Calculated properties

DFT-LDA gives TiV₄Si₃ (space group #140) (biaxial ε∥ = +1.2%, (001) plane) a volume of 12.9 Å³ per atom. PBE+U predicts that Cs₂AgNiF₆ (space group #166) has a volume of 17.9 Å³ per atom. MACE-MPA-0 (machine-learned potential) predicts that HfSi₃O₈ (space group #21) has a volume of 10.1 Å³ per atom. In experiments on CsSnI3 (Pnma), the volume is 43.59 Å³/atom (300 K, diffraction). SCAN predicts that cubic CsSnI₃ has a volume of 48.2 Å³ per atom.